First-principles data

At the GGA-PBEsol level, YCoAl2 intermetallic in #63 shows an elastic Debye temperature of 403.9 K.
According to GGA-PBEsol, InAl2B2As5 in #5 (Cm atomic arrangement with 53% mixed pairs) has an energy relative to the Cm order with 37% unlike pairs of -8.531 meV/atom.
According to GGA-PBEsol, BaCdPCl in #160 has a volume of 29 Å³ per atom.
According to r2SCAN+rVV10, Ti8FeCo3In4 intermetallic in #1 (external pressure of 12 GPa) has a volume of 15 Å³ per atom.
According to HSE, Ge4SiC in #156 (remark: doubtful: it includes the strain energy of another functional's geometry) has an energy of formation of 0.5 eV per atom.
At the r²SCAN level, Al6N5As in #146 ((0001) in-plane biaxial strain of +1%, no out-of-plane cell relaxation) shows a hole mass (harmonic mean over directions) of 0.829 m_e, an energy relative to the unstrained cell of 3.018 meV/atom and a mean in-plane stress, positive in tension of 4.179 GPa.
At the r²SCAN level, V2Cr2C3 (vanadium chromium carbide) in #12 ((001) in-plane biaxial strain of +1.5%, no out-of-plane cell relaxation) shows a density of states within about 0.2 eV of the Fermi level of 0.670 states/eV per atom, an energy relative to the unstrained cell of 7.690 meV/atom and a mean in-plane stress, positive in tension of 8.290 GPa.
According to GGA-PBEsol, Na2TiF6 in P-31m (remark: without LO-TO splitting) has a top optical phonon of 592 cm⁻¹.
According to r2SCAN-L, alpha-cristobalite germanium oxide in #92 has an energy of formation of -1.6 eV per atom. As measured, GeO2 (phase not stated) has a formation enthalpy of -538 kJ/mol, or -1.86 eV/atom (298 K).
At the r²SCAN level, NaCl-type mercuric sulfide shows a volume of 21 Å³ per atom. In the lab, HgS (F-43m) shows a volume of 25.05 Å³/atom (diffraction).
According to r²SCAN, KNbO3 (potassium niobium oxide) in #38 (under +1.5% shear between [001] and [100]) has an energy relative to the unstrained cell of 0.660 meV/atom and a shear stress of 1.231 GPa.
At the PBEsol+U level, K2ZrF6 (potassium zirconium fluoride) in #189 (remark: doubtful) shows a mean electron mass of 2.63 electron masses.
At the rVV10 level, C7H4BrNSe in P21 shows an energy of formation of 0.0 eV per atom.
According to r²SCAN, Hg2SnS2Te in #139 (remark: doubtful) has an energy of formation of -0.1 eV per atom.
According to PET-OMAD-S (machine-learned potential), CaRu2BSi2 in #123 has an elastic constant C44 of 68.32 GPa, a Poisson's ratio (Hill average) of 0.227, a longitudinal speed of sound in a polycrystal of 7.022 km/s, a transverse speed of sound in a polycrystal of 4.173 km/s and an elastic Debye temperature of 560.9 K.
At the PET-OMAD-S (machine-learned potential) level, CdPb4S3Se2 in I4/mmm (remark: without LO-TO splitting) shows a top optical phonon of 273 cm⁻¹.
According to PET-OMAD-S (machine-learned potential), Y3NbO7 (yttrium niobium oxide) in #63 has a volume of 13 Å³ per atom.
According to GGA-PBEsol, ordered Ta1.75Nb0.25Au in #107 has a volume of 17 Å³ per atom.
According to r²SCAN, ordered Ca0.5Ba0.5InCl3 in #146 has a hole mass (harmonic mean over directions) of 4.047 m_e.
According to BLYP, TaW6Cu intermetallic in #123 has a density of states within about 0.2 eV of the Fermi level of 0.641 states/eV per atom.
At the CHGNet 0.3.0 (machine-learned potential) level, IrCr2SbO8 in #65 (+1.5% [001] uniaxial strain, lateral dimensions fixed) shows an energy relative to the unstrained cell of 2.500 meV/atom and a uniaxial stress, positive in tension of 4.851 GPa.
At the GGA-PBEsol level, ZrIr2Co intermetallic in #123 ((100) biaxial strain, ε = -3.6%) shows a volume of 14 Å³ per atom.
According to rev-vdW-DF2, C6H4ClNO in #4 ((100) biaxial strain, ε = -2%) has a calculated smallest direct gap of 0.652 eV.
At the mBJ level, SrBi2O6 (strontium bismuth oxide) in #162 (+1% uniaxial deformation along [11-20]) shows an onset of strong absorption (10 per μm) of 3.228 eV, a reflectance at 589 nm of 11.78 %, a refractive index at 589 nm of 2.045, an extinction coefficient at 589 nm of 0.000, a refractive index at 193 nm of 1.956 and an extinction coefficient at 193 nm of 0.683.
At the MACE-MPA-0 (machine-learned potential) level, Mn6FeGaC2 (manganese iron gallium carbide) in #225 shows a longitudinal speed of sound in a polycrystal of 5.738 km/s, a transverse speed of sound in a polycrystal of 3.328 km/s and an elastic Debye temperature of 493.2 K.
According to LDA, Pt3Ag5 intermetallic in #166 has an energy of formation of 0.0 eV per atom.
At the GGA-PBEsol level, Fe3Co6Ni2Pd4 intermetallic in #8 (Cm atomic arrangement with 33% mixed pairs) shows a net moment of 1.4 μB per atom.
According to SevenNet-0 (machine-learned potential), Zn5In2O8 (zinc indium oxide) in #119 (remark: without LO-TO splitting) has a top optical phonon of 559 cm⁻¹.
At the CAM-B3LYP level, Tl2CuAuI6 (thallium copper gold iodide) in #139 shows a calculated smallest direct gap of 3.394 eV.
At the WC level, TiMoRu2 intermetallic in #123 shows a volume of 14 Å³ per atom.
According to r²SCAN, rhombohedral S in R-3 (at 1.5 GPa) has a hole mass (harmonic mean over directions) of 2.375 m_e.
At the GGA-PBEsol level, Li2Cu2CrTe4 (lithium copper chromium telluride) in #12 shows a net moment of 0.3 μB per atom.